First-principles data

When bulk ZrO2 (monoclinic, P21/c) is measured, the smallest direct gap is 5.3 eV (electron energy loss spectroscopy). GGA-PBE predicts that the (110) facet of anatase-type zirconium oxide (7.1 Å film) has a calculated smallest direct gap of 3.301 eV. HSEsol gives the (101) facet of strontium barium hydride SrBaH4 [P4/mmm] (3.5 Å film) a calculated smallest direct gap of 3.559 eV. HSE06@PBE gives a 2D sheet of SnGeS2Se2 [C2/m] (1 layer) a calculated smallest direct gap of 1.059 eV. HSE06@PBE predicts that the (100) facet of GeSiO4 [Pmn21] (5.6 Å film) has a calculated smallest direct gap of 4.694 eV. PBE+D3(BJ) gives a 2D sheet of portlandite (CaH2O2) (1 layer) a calculated smallest direct gap of 3.684 eV. As measured, bulk InSb (cubic, F-43m) has a band gap of 0.18 eV (300 K). r2SCAN meta-GGA predicts that the (10-10) facet of wurtzite indium(III) antimonide (15.9 Å film) has a calculated smallest direct gap of 0.651 eV. GGA-PBEsol predicts that the (110) facet of yttrium scandium nitride YScN2 [P4/mmm] (11.8 Å film) (remark: doubtful: the gap is so narrow that the bands may be crossed or inverted) has a calculated smallest direct gap of 0.040 eV. PBE+D3(BJ) gives a 2D sheet of BiSbTe3 [P21/m] (2 layers) a calculated smallest direct gap of 0.494 eV. PBE0@PBE gives a (11-20)-oriented film of aluminium nitride (about 8 Å thick) a calculated smallest direct gap of 4.644 eV. DFT-LDA gives a 2D sheet of Janus PtSSe [P3m1] (1 layer) a calculated smallest direct gap of 1.607 eV. HSE06 hybrid DFT gives the (11-20) facet of PbSnSTe [R3m] (4.3 Å film) a calculated smallest direct gap of 1.881 eV. Measurements on MoTe2 (P63/mmc) find a smallest direct gap of 1.06 eV (roughly, as the A exciton's energy, at an unstated temperature, by spectroscopic ellipsometry, on exfoliated multilayer flakes). HSE06@PBE predicts that a 2D sheet of 2H-molybdenum(IV) telluride (4 layers) has a calculated smallest direct gap of 1.557 eV. When bulk GaAs (sphalerite, F-43m) is measured, the band gap is 1.43 eV (at Γ). HSE06@PBE predicts that the (110) surface of zinc-blende GaAs [F-43m] (4.0 Å film) has a calculated smallest direct gap of 2.402 eV. HSE06@PBE gives lithia [Fm-3m] a calculated smallest direct gap of 7.215 eV. HSE03 predicts that a 2D sheet of MoAsF [R3m] (1 layer) has a calculated smallest direct gap of 2.004 eV. In the lab, Ga3AlN4 (alloy, P63mc) shows a band gap of 3.95 eV (film, 106 nm, 300 K, spectroscopic ellipsometry). r2SCAN meta-GGA gives the (010) surface of Ga3AlN4 [Cm] (7.9 Å film) a calculated smallest direct gap of 2.385 eV. When CdTe (F-43m) is measured, the band gap is 1.5 eV (sphalerite, at Γ). RPBE gives sphalerite-type cadmium(II) telluride a calculated smallest direct gap of 0.888 eV. GGA-PBEsol predicts that the (10-10) surface of alpha-NaS [P-62m] (17.7 Å film) has a calculated smallest direct gap of 1.110 eV. HSE06@PBE gives the (100) facet of Te5Se [C2] (17.5 Å film) a calculated smallest direct gap of 1.008 eV. Measurements on Te (P3121) find a band gap of 0.33 eV. HSE06 hybrid DFT gives t-tellurium a calculated smallest direct gap of 0.613 eV. GGA-PBEsol predicts that the (110) facet of calcium metavanadate [C2/m] (3.4 Å film) has a calculated smallest direct gap of 2.687 eV. HSE06 hybrid DFT gives a 2D sheet of Ga2SeS [P3m1] (2 layers) a calculated smallest direct gap of 2.729 eV. HSE06@PBE predicts that a 2D sheet of Mo2S2SeTe [Pm] (1 layer) has a calculated smallest direct gap of 2.043 eV. GGA-PBE gives the (110) facet of mercury zinc oxide HgZnO2 [Cmmm] (6.1 Å film) a calculated smallest direct gap of 0.184 eV.